[r²SCAN+rVV10] AgBiS2 (space group R-3m, no. 166): volume = 21.9 Å3/atom; vs experiment: AgBiS2 (P-3m1): volume 22.79 Å³/atom (diffraction)
[r²SCAN+U] Cu3O4V (space group I-42m, no. 121): volume = 11.7 Å3/atom
[HSE06+D3] Cd2SSe2Zn (space group Cmc21, no. 36): volume = 24.6 Å3/atom
[r²SCAN+U] Ca3O20V17 (space group R-3m, no. 166): volume = 10.5 Å3/atom
[r²SCAN+rVV10] Cu3PaTe4 (space group P-43m): volume = 28.1 Å3/atom
[r²SCAN+rVV10] Cl14KNi14Si14Y14Zr7 (space group P-3, no. 147): volume = 21.6 Å3/atom
[r²SCAN+rVV10] CsHf2Ge2As2 (space group I4/mmm): volume = 22.6 Å3/atom
[r2SCAN] AsGe (space group C2/c, no. 15): volume = 26.8 Å3/atom
[r²SCANh] Ca4Fe14O25 (space group R32, no. 155): volume = 11.4 Å3/atom
[r2SCAN] B3HgSc2 (space group R-3m, no. 166): volume = 13.0 Å3/atom
[r2SCAN] B6O12U (space group Pc, no. 7): volume = 12.5 Å3/atom
[PBEsol] HfS4Sc2 (space group Cmmm, no. 65): volume = 18.9 Å3/atom
[r2SCAN] CuN9W6 (space group P-62m, no. 189): volume = 12.0 Å3/atom
[r2SCAN] BaPt4Th (space group F-43m, no. 216): volume = 20.3 Å3/atom
[r²SCAN+rVV10] Cu16Cd7InCmSn7Te24S8 (space group P1, no. 1): volume = 27.3 Å3/atom
[r2SCAN] FFeO47Si23 (space group P1, no. 1): volume = 12.8 Å3/atom